Simulation summary

| formula | space group | system | method | remark | result | observed |
|---|---|---|---|---|---|---|
| ordered Ge0.5Si0.5O2 | #65 | uniaxially strained by +2.4% along [100], zero transverse strain | r2SCAN | - | static permittivity 13 | - |
| MgZnAsI | P3m1 | - | LDA | - | calculated band gap 0.5 eV | - |
| KNa3Ni4F12 | Pm | - | PBE+U | - | energy of formation -2.6 eV per atom | - |
| Au1 Mn1 | #12 | under biaxial strain of -1% in the (100) plane | PBEsol | - | net moment 0.0 μB per atom | - |
| Li | Im-3m | - | PBE | - | density 0.567 g/cm³; mean distance to the nearest neighbour 2.978 Å; lattice constant a 3.439 Å; mean distance from the Li site to its 8 nearest neighbours 2.978 Å | density = 0.54 g/cm³ (295 K), a = 3.5 Å (bcc, 298 K) |
| ordered K0.5Na0.5I | #166 | under biaxial strain of -1.5% in the (0001) plane | r2SCAN | - | energy relative to the unstrained cell 1.279 meV/atom; mean in-plane stress, positive in tension -0.378 GPa | - |
| ordered In0.5Ga0.5As | #156 | under biaxial strain of +1.5% in the (11-20) plane | PET-OMat-S+D3(BJ) (machine-learned potential) | without LO-TO splitting | top optical phonon 234 cm⁻¹ | - |
| Co3 Cu4 Ga1 | #156 | - | PBEsol | - | energy of formation 0.1 eV per atom | - |
| wurtzite aluminum nitride | - | - | r2SCAN | - | density 3.271 g/cm³; mean distance to the nearest neighbour 1.888 Å; lattice constant a 3.107 Å; lattice constant c 4.979 Å; mean distance from the Al site to its 4 nearest neighbours 1.891 Å | density = 3.26 g/cm³ (point group 6mm), a = 3.11, c = 4.975 Å (hcp) |
| Ga1 Mn1 Pt1 Ru1 | #216 | - | PBE | - | density of states within about 0.2 eV of the Fermi level 0.612 states/eV per atom; mean Fermi velocity 2.088 10⁵ m/s; spin polarisation near the Fermi level 90.66 %; largest spin moment on one atom 3.452 μB | - |
| B5 C1 In3 | #38 | - | PBE | - | volume 13 Å³ per atom | - |
| Cd2PI | P3m1 | +2% uniaxial strain along [11-20] | LDA | without LO-TO splitting | top optical phonon 305 cm⁻¹ | - |
| As1 Cu2 F1 | #115 | - | SevenNet-0 (machine-learned potential) | doubtful: it relaxed to a cell whose proportions differ from the given one's by over 8%; without LO-TO splitting | top optical phonon 349 cm⁻¹ | - |
| Al3 N2 Sb1 | #156 | - | LAK | - | density of states within about 0.2 eV of the Fermi level 0.154 states/eV per atom | - |
| ordered PbZr0.5Ti0.5O3 | #99 | under biaxial strain of -0.8% in the (001) plane | PBEsol | - | calculated smallest direct gap 2.191 eV | - |
| O6 Sn1 Sr2 Zr1 | #87 | uniaxially strained by +1.6% along [001], zero transverse strain | HSE06@PBE | - | calculated smallest direct gap 5.873 eV | - |
| colquiriite-type LiCaVF6 | #163 | - | PBE+U | - | net moment 0.2 μB per atom | - |
| ordered Sn0.125Ge0.125Si0.75 | #6 | +1.5% [010] uniaxial strain | PBEsol | - | lattice constant a 6.814 Å; lattice constant b 4.019 Å; lattice constant c 6.827 Å; density 3.384 g/cm³; mean distance to the nearest neighbour 2.384 Å; shortest distance from Ge to its first shell of neighbours 2.409 Å | - |
| Nd2Fe2Al | Cmce | - | PBE | - | lattice constant a 5.311 Å; lattice constant b 9.872 Å; lattice constant c 7.930 Å | - |
| rutile germania | - | -0.8% [100] uniaxial strain | SevenNet-l3i5 (machine-learned potential) | - | lowest optical phonon at the zone centre (negative if imaginary) 154.6 cm⁻¹ | - |
| As3 Bi1 Se3 Te3 | - | two-dimensional structure | r2SCAN | - | hole mass (harmonic mean over directions) 0.368 m_e | - |
| WMoS4 | P-6m2 | at 0.5 GPa | HSE06 | - | calculated band gap 1.3 eV | WMoS4 (alloy, P63/mmc) at ambient pressure: band gap = 1.4 eV (photoluminescence at ambient conditions) |
| W4S5Se3 | Pm | +3% biaxial strain in the (001) plane | r2SCAN+D3(BJ) | - | lattice constant a 5.734 Å; lattice constant b 3.314 Å; lattice constant c 12.57 Å; density 7.876 g/cm³; mean distance to the nearest neighbour 2.455 Å; shortest distance from Se to its first shell of neighbours 2.542 Å | - |
| Bi1 Ga1 Se2 Te1 | #8 | - | optB88-vdW | - | mean electron mass 0.32 electron masses | - |